Computed values

SevenNet-l3i5 (machine-learned potential) gives UNi2In (Fm-3m) (+2.4% biaxial strain in the (001) plane) (remark: without LO-TO splitting) a highest zone-center phonon of 159 cm-1.

PET-OMat-S (machine-learned potential) gives Cu4NiAl5 (P4/mmm) a volume of 12.9 Å³/atom.

DFT (LDA) gives InGa4P3Sb2 (Imm2) (at the lattice parameters of InGa4As3Sb2) a calculated band gap of 0.00 eV.

DFT (LDA) predicts that Sc2H2IBr3 (P3m1) has an electron effective mass of 1.46 m_e.

DFT-PBEsol predicts that Ga2Se2Te (I4_1md) (+1.5% equibiaxial strain in (001), other strain components zero) has a calculated band gap of 1.64 eV.

DFT-PBEsol predicts that MgHg4S2Se3 (R3m) has a volume of 27.0 Å³/atom.

MGGAC predicts that HfSnSe2Te2 (P3m1) (remark: doubtful: the average over energy may be far from the value at the Fermi level itself, and can even change the other way) has a density of states within about 0.4 eV of the Fermi level of 0.116 states/eV per atom.

DFT (LDA) predicts that C10H12N2 (Cc) (under an applied pressure of 2 GPa) has a calculated smallest direct gap of 2.626 eV.

mBJ predicts that ZnAlInS2Te2 (C2) (remark: doubtful) has an electron effective mass of 0.33 m_e.

GW (G₀W₀@HSE06) gives ScBiO4 (Cmmm) (+1% equibiaxial strain in (010), other strain components zero) a calculated band gap of 2.17 eV.

DFT-r2SCAN predicts that Co2B (P63/mmc) has a transverse speed of sound in a polycrystal of 3.853 km/s and an elastic Debye temperature of 614.0 K.

vdW-DF predicts that Zn3CdSe4 (Cm) has a calculated smallest direct gap of 1.236 eV. Experiment gives Zn3CdSe4 (alloy, F-43m) a band gap of 2.46 eV (film, 15 K, photoluminescence).